{"formula": "MnP-type IrSi", "sg": "Pnma", "xc": "r2SCAN-L", "a-axis length [angstrom]": 5.545, "lattice parameter b [angstrom]": 3.330, "unit cell dimension c [angstrom]": 6.239, "lab value": "a = 5.546 Å (powder, on the paper's own axes)"}
{"formula": "rhombohedral B4C", "sg": "R-3m", "xc": "LAK", "a-axis length [angstrom]": 5.655, "unit cell dimension c [angstrom]": 12.120, "lab value": "a = 5.61, c = 12.14 Å (hR15)"}
{"formula": "ilmenite NiTiO3", "sg": "R-3", "xc": "HSE06+D3", "remark": "D3 may have made this false", "a-axis length [angstrom]": 4.995, "unit cell dimension c [angstrom]": 13.662, "lab value": "a = 5.032, c = 13.792 Å (diffraction)"}
{"formula": "HgF", "sg": "I4/mmm", "xc": "LDA", "a-axis length [angstrom]": 3.536, "unit cell dimension c [angstrom]": 10.886, "lab value": "a = 3.66, c = 10.9 Å (calomel type (D3_1))"}
{"formula": "chalcopyrite AgAlSe2", "sg": "I-42d", "xc": "LAK", "a-axis length [angstrom]": 6.130, "unit cell dimension c [angstrom]": 10.987, "lab value": "a = 5.968 Å"}
{"formula": "LaAuSb2", "sg": "P4/nmm", "xc": "vdW-DF3-opt2", "a-axis length [angstrom]": 4.467, "unit cell dimension c [angstrom]": 10.403, "lab value": "a = 4.434, c = 10.472 Å (tetragonal ZrCuSi2 type, powder XRD)"}
{"formula": "Na2SrGeS4", "sg": "#161", "xc": "revPBE+D3", "a-axis length [angstrom]": 23.198, "unit cell dimension c [angstrom]": 6.879, "lab value": "a = 23.543, c = 6.946 Å (296 K, diffraction)"}
{"formula": "full-Heusler Co2TiSn", "xc": "AM05", "a-axis length [angstrom]": 5.997, "lab value": "a = 6.077 Å (Heusler)"}
{"formula": "sinoite (Si2ON2)", "xc": "AM05", "a-axis length [angstrom]": 8.932, "lattice parameter b [angstrom]": 5.525, "unit cell dimension c [angstrom]": 4.872, "lab value": "a = 8.871, b = 5.491, c = 4.85 Å (diffraction, on the paper's own axes)"}
{"formula": "silver indium telluride (AgInTe2)", "sg": "#122", "xc": "PBE0", "a-axis length [angstrom]": 6.526, "unit cell dimension c [angstrom]": 12.818, "lab value": "a = 6.43, c = 12.59 Å (chalcopyrite)"}
{"formula": "osmium antimonide (OsSb2)", "sg": "#58", "xc": "HSE", "a-axis length [angstrom]": 5.939, "lattice parameter b [angstrom]": 6.690, "unit cell dimension c [angstrom]": 3.209, "lab value": "a = 5.912, c = 3.196 Å (on the paper's own axes)"}
{"formula": "potassium indium selenide (KInSe2)", "sg": "#15", "xc": "SCAN", "a-axis length [angstrom]": 11.503, "lattice parameter b [angstrom]": 11.516, "unit cell dimension c [angstrom]": 15.654, "unit-cell angle β [degrees]": 100.66}
{"formula": "antifluorite Rb2S", "sg": "#225", "xc": "MS2", "a-axis length [angstrom]": 7.713, "lab value": "a = 7.64 Å (CaF2 type (C1))"}
{"formula": "gamma-Si3N4", "xc": "HSE06+D3", "a-axis length [angstrom]": 7.658, "lab value": "a = 7.735 Å (cubic spinel (c-Si3N4), 300 K, synchrotron x-ray powder diffraction)"}
{"formula": "LiClO4", "sg": "#62", "xc": "RPBE", "a-axis length [angstrom]": 8.960, "lattice parameter b [angstrom]": 7.393, "unit cell dimension c [angstrom]": 5.118, "lab value": "a = 8.645, b = 6.851, c = 4.825 Å (173 K, diffraction, on the paper's own axes)"}
{"formula": "FeI2", "sg": "P-3m1", "xc": "HSE06+D3", "remark": "D3 may have made this false", "a-axis length [angstrom]": 4.002, "unit cell dimension c [angstrom]": 6.548, "lab value": "a = 4.04, c = 6.74 Å (CdI2 type)"}
{"formula": "Na2ZnGe2Se6", "sg": "#140", "xc": "r²SCAN", "a-axis length [angstrom]": 7.866, "unit cell dimension c [angstrom]": 18.854, "lab value": "a = 7.757, c = 18.734 Å (293 K, diffraction)"}
{"formula": "copper aluminum telluride (CuAlTe2)", "sg": "#122", "xc": "r²SCAN", "a-axis length [angstrom]": 6.042, "unit cell dimension c [angstrom]": 12.011, "lab value": "a = 5.96 Å (chalcopyrite, 300 K)"}
{"formula": "cotunnite-type SrH2", "xc": "revTPSS", "a-axis length [angstrom]": 6.310, "lattice parameter b [angstrom]": 3.836, "unit cell dimension c [angstrom]": 7.265, "lab value": "a = 6.361, b = 3.857, c = 7.303 Å (293 K, diffraction, on the paper's own axes)"}
{"formula": "Cs2In2(Te4O10)(TeO3)2", "sg": "P-1", "xc": "optB88-vdW", "a-axis length [angstrom]": 5.855, "lattice parameter b [angstrom]": 7.768, "unit cell dimension c [angstrom]": 11.315, "unit-cell parameter α [degrees]": 79.83, "unit-cell angle β [degrees]": 89.34, "γ [degrees]": 68.73}
{"formula": "KSbSe2", "sg": "#2", "xc": "vdW-DF-cx", "a-axis length [angstrom]": 6.427, "lattice parameter b [angstrom]": 6.390, "unit cell dimension c [angstrom]": 12.463, "unit-cell parameter α [degrees]": 99.33, "unit-cell angle β [degrees]": 99.98, "γ [degrees]": 102.94}
{"formula": "half-Heusler TiNiSn", "xc": "r2SCAN+rVV10", "a-axis length [angstrom]": 5.887, "lab value": "a = 5.931 Å (half-Heusler, synchrotron powder XRD)"}
{"formula": "K2Mo2O7", "sg": "P-1", "xc": "PBE+U", "a-axis length [angstrom]": 7.093, "lattice parameter b [angstrom]": 7.396, "unit cell dimension c [angstrom]": 7.742, "unit-cell parameter α [degrees]": 81.35, "unit-cell angle β [degrees]": 69.40, "γ [degrees]": 85.96}
{"formula": "tetragonal CsPb2Br5", "sg": "#140", "xc": "LAK", "a-axis length [angstrom]": 8.712, "unit cell dimension c [angstrom]": 15.224, "lab value": "a = 8.48, c = 15.25 Å (body-centered tetragonal, 300 K)"}